At the r2SCAN+U level, Sc2V2O7 in P-1 shows a specific heat c_v at 298 K of 0.676 J g⁻¹ K⁻¹.
According to r2SCAN, Al(OH)3 in P212121 (at 300 K) has a 50% quantile of the κ_L-weighted phonon frequency distribution for a 100 nm grain size of 141 cm⁻¹ and a 90% quantile of the κ_L-weighted phonon frequency distribution for a 100 nm grain size of 272 cm⁻¹.
At the r2SCAN level, ScHfTaO6 in P42nm (remark: signs depend on the cell's orientation) shows a piezoelectric strain tensor component d15 of -1.0 pC/N, a piezoelectric strain tensor component d31 of -0.2 pC/N and a piezoelectric strain tensor component d33 of 0.1 pC/N.
At the r2SCAN+rVV10 level, MnInAlTe₄ in #82 shows an E_form of -0.51 eV per atom.
According to r2SCAN+rVV10 and r2SCAN, LaAgMgTe₃ in #11 has a ν of the strongest IR band of 162 cm⁻¹, an absolute infrared intensity of the most intense band of 466 km/mol, a total infrared intensity of 1797 km/mol and an ω_LO,max of 228 cm⁻¹.
According to r2SCAN, Cd₄OF₆ in #137 (T/K = 300) has a phonon thermal conductivity along the a axis of 3.2 W/mK, a b-direction phonon thermal conductivity k_ph of 3.2 W/mK and a lattice thermal conductivity κ_l in the c direction of 3.1 W/mK.
At the r2SCAN level, NdNbO4 in C2/c shows an atomic volume of 13.4 Å3/atom. In the lab, it shows a volume of 13.14 Å³/atom (diffraction).
According to HSE06, electrons in KNaNdTaO5 in P4/nmm has a S (900 K, doping 1e+18 cm⁻³) of -626 uV/K, a S (900 K, doping 1e+19 cm⁻³) of -428 uV/K, a S (900 K, doping 1e+20 cm⁻³) of -235 uV/K and a S (900 K, doping 1e+21 cm⁻³) of -76 uV/K.
At the HSE06+SOC level, p-type conduction in Sc₂AlF₉ in #164 shows a S (300 K, doping 1e+18 cm⁻³) of 811 uV/K, a S (300 K, doping 1e+19 cm⁻³) of 613 uV/K, a S (300 K, doping 1e+20 cm⁻³) of 414 uV/K and a S (300 K, doping 1e+21 cm⁻³) of 216 uV/K.
According to r2SCAN+rVV10, AgBi2Se3Cl in P21/m has a specific heat c_v at 298 K of 0.213 J g⁻¹ K⁻¹.
At the r2SCAN+U+rVV10 level, NiO₂ in #166 shows a maximum phonon frequency of 705 cm⁻¹, a frequency of the uppermost LO branch as q → 0 of 699 cm⁻¹, a phonon band center of 481 cm⁻¹, a Debye temperature from the mean phonon frequency of 923 K, a largest frequency gap in the phonon band structure of 0 cm⁻¹ and a zero-point vibrational energy of 89.5 meV per atom.
At the r2SCAN+U level, Cr₂F₇ in #74 (remark: without LO-TO splitting) shows an ω_max(Γ) of 764 cm⁻¹.
According to r2SCAN, In2Si2O7 in Fd-3m (at 600 K) has a 50% quantile of the κ_L-weighted phonon frequency distribution for a 100 nm grain size of 241 cm⁻¹ and a 90% quantile of the κ_L-weighted phonon frequency distribution for a 100 nm grain size of 614 cm⁻¹.
At the r2SCAN level, CaTiF₆ in #148 shows a static dielectric constant of 6.1.
According to r2SCAN+SOC, Ag₃PO₄ in #15 (remark: The undoped crystal's own electrons and holes change the coefficient by 10 μV/K or more up to 10¹⁸ per cm³ at 600 K and up to 10¹⁹ at 900 K, and the second set's often at heavier doping and lower temperature too. Those values, of which some even have their sign reversed, hang on the gap, and on giving electrons and holes the same relaxation time. r2SCAN usually makes a gap too narrow. HSE06 gives these bands a gap of 1.76 eV) has an undoped Seebeck coefficient α at 600 K (scattering rate ∝ DOS) of -654 uV/K and an undoped Seebeck coefficient α at 900 K (scattering rate ∝ DOS) of -456 uV/K.
At the HSE06+SOC level, p-type conduction in Ba₄SnF₁₀ in #87 (remark: The holes are so heavy that they may hop rather than move in bands, which the calculation assumes) shows a peak relaxation-time-normalized power factor at 300 K of 8.4 ×10¹⁰ W/(m K² s), a peak relaxation-time-normalized power factor at 600 K of 8.0 ×10¹⁰ W/(m K² s) and a peak relaxation-time-normalized power factor at 900 K of 6.7 ×10¹⁰ W/(m K² s).